## Hf2Co2Zn in Immm, #71
LDA results
remark: doubtful: it includes the strain energy of another functional's geometry
ΔEf: -0.43 eV/atom

## (110)-oriented Sc3AuAl2 surface in P4/mmm, #123, 7.2 Å thick
HSE06 results
remark: doubtful: it includes the strain energy of another functional's geometry
surface energy per unit area: 1.35 J/m^2

## ordered Cs0.5Rb0.5NaS in P4mm, #99
LC-ωPBE results
calculated bandgap: 8.27 eV

## Sr2Au3Ag in Fmmm, #69
GGA-PBEsol results
V/N: 24.6 Å³/atom

## RbKMnF6 in F-43m, #216, Va_Rb^0, periodic cell with 36 atoms
r²SCAN results
net spin magnetisation per cell: 11 μ_B
max. atomic spin moment ms: 2.396 μ_B

## Hf3ZrIn3 in P63/m, (0001) surface, 5.0 Å film
HISS results
vacuum work function: 4.03 eV

## (001)-oriented Au3Sn2Ge2 surface in C2/m, #12, 12.5 Å thick
MGGAC results
vacuum work function: 4.67 eV

## mu-Ta6Fe7
optPBE-vdW results
electronic DOS in a window of about ±0.4 eV centered on the Fermi energy: 1.109 states/eV per atom
near-EF spin polarization: -8.12 %
max. atomic spin moment ms: 1.452 μ_B

## ordered TiBr0.5I2.5 in Amm2, #38
TM results
max. atomic spin moment ms: 0.448 μ_B

## HfTi2GeO8 in Cm, #8, Bi_Ti (5-fold site), substitution level 1/6
AM05 results
calculated largest energy gap near the Fermi level: 1.423 eV
calculated gap between the highest occupied and lowest unoccupied levels: 0.182 eV

## cubic barium zirconate in Pm-3m, #221
r²SCAN results
polycrystalline P-wave velocity: 6.940 km/s
aggregate shear-wave velocity VS: 4.035 km/s
Debye characteristic temperature from elastic data: 542.0 K
experiment: Debye temperature = 544 K (from elastic constants, ultrasonic pulse echo)

## barium titanate in Amm2, #38
B3LYP results
calculated largest energy gap near the Fermi level: 4.395 eV
calculated gap between the highest occupied and lowest unoccupied levels: 4.395 eV
experiment: BaTiO3 (tetragonal perovskite): band gap = 3.2 eV (approximate value)

## La6RhSn2 in P31m, neutral H interstitial, 27-atom cell, from the pure elements
r²SCAN results
defect formation energy: -1.03 eV

## K2PtAs2 in Cmcm, #63
HISS results
calculated minimum direct energy gap: 1.345 eV

## Ca2Fe2Ge2N in C2/m, C substituting for N, 1 in 4
GGA-PBEsol results
electronic DOS in a window of about ±0.4 eV centered on the Fermi energy: 0.475 states/eV per atom

## YTaN2O in Pmc2_1, #26
GGA-PBEsol results
Debye characteristic temperature from elastic data: 515.2 K

## HfVS2Se2 in Cm, sheet, 1 layer
r²SCAN+D3(BJ)-ATM results
total magnetic moment per atom: 0.19 μB per atom

## ordered Ta0.25Nb0.75O2 in Immm, #71
MACE-MPA-0 (machine-learned potential) results
bulk modulus: 236 GPa

## CsIBr in Cm, #8
r²SCAN results
bulk modulus: 8 GPa

## ordered Ba0.5Sr0.5Ta0.5Nb0.5O3 in F-43m, #216
LDA results
reflectance at 589 nm: 8.090 %
589 nm refractive index: 0.872
absorption index k at 589 nm: 0.539
193 nm refractive index: 2.077
absorption index k at 193 nm: 1.605

## (010)-oriented Sc3SiSe2 surface in C2/c, #15, 17.2 Å thick
PET-OMat-S (machine-learned potential) results
surface energy per unit area: 1.35 J/m^2

## Ag3Au3O4 in R-3m, #166
MACE-MPA-0 (machine-learned potential) results
bulk modulus: 45 GPa

## TaCrB4 in P6/mmm, (11-20) surface, 4.6 Å film
PBEsol+DMFT results
maximum long-time d-shell magnetic moment in the paramagnetic phase: 0.236 μ_B
highest instantaneous on-site magnetic moment of the d electrons: 1.933 μ_B
quasi-particle mass in units of the bare band mass: 1.167

## Au2In in I4/mcm, (101) surface, 6.8 Å film
HSE06 results
remark: doubtful: it includes the strain energy of another functional's geometry
surface energy per unit area: 0.60 J/m^2

## LaTa2Ru3 in P4/mmm, #123, Va_La^0, periodic cell with 24 atoms
MS-PBEl results
electronic DOS in a window of about ±0.4 eV centered on the Fermi energy: 0.591 states/eV per atom

## Hf2ZrS4Se2, V substituting for Zr in a sheet, 1 in 4
HSE06 results
remark: doubtful
calculated largest energy gap near the Fermi level: 1.213 eV
calculated gap between the highest occupied and lowest unoccupied levels: 1.213 eV

## ZrCuAl2 in P4/mmm
HSE06 results
electronic DOS in a window of about ±0.4 eV centered on the Fermi energy: 0.302 states/eV per atom

## KTlS in P2_1/m, #11, K_Tl^0, 36 atoms per supercell, pure elements as reference
GGA-PBEsol results
defect formation energy: -0.90 eV

## SnGe3Te4 in Pm, neutral Te-on-Ge antisite (site 2 of 3), 32-atom cell, from the pure elements
HSE06 results
remark: doubtful: it includes the strain energy of another functional's geometry
defect formation energy: 1.31 eV

## Sc2PtPd in P4/mmm, #123, Va_Pd^0, periodic cell with 32 atoms
HSE06 results
electronic DOS in a window of about ±0.4 eV centered on the Fermi energy: 0.490 states/eV per atom

## (100)-oriented ScGeTe surface in P4/nmm, #129, 17.2 Å thick
AM05 results
vacuum work function: 4.23 eV

## (010)-oriented Au4CuGa surface in Cmmm, #65, 10.9 Å thick
r²SCAN results
mean nearest-neighbor separation: 2.677 Å
slab thickness between the outermost nuclei: 8.814 Å
min. internuclear distance: 2.661 Å